First-principles data

r2SCAN run on manganese rhenium nitride (MnReN2) (R3m, no. 160) finished: volume = 10.7 Å³ per atom
r2SCAN run on CaGaSb2 (Pmc21) finished: volume = 29.4 Å³ per atom
r2SCAN run on calcium aluminum fluoride (CaAlF5) (Cmcm, no. 63) finished: volume = 12.6 Å³ per atom [observed: CaAlF5 (C2/c): volume = 13.09 Å³/atom (diffraction)]
r2SCAN run on Sr5GeAs2 (P21/c) finished: volume = 33.1 Å³ per atom